L10 FePt [P4/mmm], at 6 GPa
functional: r2SCAN
lattice constant a: 2.707 Å
lattice constant c: 3.701 Å
density: 15.36 g/cm³
mean distance to the nearest neighbour: 2.662 Å
shortest distance from Fe to its first shell of neighbours: 2.662 Å
longest distance from Fe to its first shell of neighbours: 2.707 Å
experiment: FePt (P4/mmm) at ambient pressure: a = 2.722, c = 3.7 Å; FePt (tetraferroplatinum, tetragonal, P4/mmm) at ambient pressure: density 15.16 g/cm³

V2Ta3 [I4/mmm, no. 139]
functional: PET-OMat-S (machine-learned potential)
lowest optical phonon at the zone centre (negative if imaginary): 56.41 cm⁻¹

AlRbS2 [C2/c, no. 15]
functional: r²SCAN-L
hole mass (harmonic mean over directions): 1.744 m_e

NiMoZrHf [P4mm, no. 99]
functional: MACE-MPA-0 (machine-learned potential)
remark: without LO-TO splitting
highest zone-center phonon frequency: 199 cm⁻¹

Zr2TiRh9 [P-3m1]
functional: r²SCAN+SOC
volume: 14.8 Å³ per atom

Al3LiY3Ge2 [P-62m, no. 189]
functional: r²SCAN+SOC
formation energy: -0.68 eV per atom

Zn6Au2CuNb3 [Cmmm, no. 65]
functional: LDA
remark: doubtful: it includes the strain energy of another functional's geometry
energy of mixing from NbCuZn2 and NbAuZn2 in the P4/mmm structure: -4.998 meV/atom

Si3Ge2Sn [I-4m2], at 2 GPa
functional: TM
volume: 22.1 Å³ per atom

ZrN [P-62m], -1.2% biaxial strain in the (0001) plane
functional: PBEsol
lowest optical phonon at the zone centre (negative if imaginary): 150.9 cm⁻¹

Ba4SnSiO8 [Pm]
functional: r²SCAN+rVV10
computed band gap: 3.86 eV

ordered Cd0.875Zn0.125Se [P3m1, no. 156]
functional: PBEsol
remark: without LO-TO splitting
highest zone-center phonon frequency: 220 cm⁻¹

AuPd2W3Hf6 [Cmmm, no. 65]
functional: r²SCAN+D3(BJ)
formation energy: -0.33 eV per atom

In2Pd [Fm-3m, no. 225]
functional: HSE06
remark: doubtful: it includes the strain energy of another functional's geometry
formation energy: -0.54 eV per atom

TiMnAl2 [P4/mmm]
functional: LDA (VWN)
net magnetic moment: 0.58 μB per atom

LiH3N3C3O3Cl [R3m, no. 160]
functional: PBEsol
volume: 11.9 Å³ per atom
experiment: volume 11.57 Å³/atom (298 K, diffraction)

Tl3KFr2Cl6 [Amm2, no. 38]
functional: HISS+SOC
computed band gap: 4.04 eV

Ni3Rh [I4/mmm, no. 139], in the unit cell of CoNi3
functional: PBEsol+SOC
density of states within about 0.2 eV of the Fermi level: 1.508 states/eV per atom
largest spin moment on one atom: 0.594 μB
largest orbital moment on one atom, in size: 0.037 μB

Cd2RaSb2 [P-3m1, no. 164], at 2 GPa
functional: HSE06
volume: 32.4 Å³ per atom

NbO2F [Cc]
functional: rVV10
highest zone-centre vibration of the computed cell: 950.2 cm⁻¹

Nb3VNi8 [Immm]
functional: PET-OMat-S (machine-learned potential)
volume: 12.9 Å³ per atom

Ruddlesden-Popper barium orthostannate
functional: r2SCAN
lattice constant a: 4.159 Å
lattice constant c: 13.31 Å
density: 6.598 g/cm³
mean distance to the nearest neighbour: 2.235 Å
experiment: a = 4.141, c = 13.283 Å (powder); Ba2SnO4 (I4/mmm): density 6.4 g/cm³ (nanostructure, experimental, nanocrystalline powder, hydrostatic in toluene)

Sn2PbSi [C2/m]
functional: MACE-MPA-0 (machine-learned potential)
shear modulus (Hill average): 9.20 GPa
Young's modulus (Hill average): 25.51 GPa
highest zone-centre vibration of the computed cell: 290.9 cm⁻¹
Poisson's ratio (Hill average): 0.386
longitudinal speed of sound in a polycrystal: 2.868 km/s
transverse speed of sound in a polycrystal: 1.235 km/s

ZrNiO3 [R-3, no. 148]
functional: HSE06
computed band gap: 4.74 eV

Au3SnBiSb [Cmcm]
functional: LDA
density of states within about 0.4 eV of the Fermi level: 0.448 states/eV per atom

Co2Ba2OSe2F2 [I4/mmm, no. 139]
functional: PBEsol
bulk modulus: 73 GPa

BaZnOSe [P3m1]
functional: LDA
lowest optical phonon at the zone centre (negative if imaginary): 74.30 cm⁻¹

InGa2Al3As4BiSb [Cm, no. 8]
functional: r2SCAN
remark: doubtful: the gap is so narrow that the bands may be inverted
mean electron effective mass: 0.07 electron masses

Ca4GeS5 [I4, no. 79]
functional: HSE06
remark: doubtful
mean electron effective mass: 0.43 electron masses

AlNi2Mg [P4/mmm, no. 123], uniaxial [110] strain of +2.25%, laterally clamped
functional: LDA
density of states within about 0.2 eV of the Fermi level: 0.538 states/eV per atom
mean Fermi velocity: 4.953 10⁵ m/s
energy relative to the unstrained cell: 4.135 meV/atom
uniaxial stress, positive in tension: 4.856 GPa

AgRu2Y3 [P4/mmm, no. 123]
functional: r²SCAN+SOC
density of states within about 0.4 eV of the Fermi level: 0.488 states/eV per atom

ordered Al0.8Ga0.2 [I4/m, no. 87]
functional: PBEsol
volume: 16.4 Å³ per atom

La2GeCN4F2 [C2/m, no. 12]
functional: PET-MAD-S 1.6 (machine-learned potential)
formation energy: -1.61 eV per atom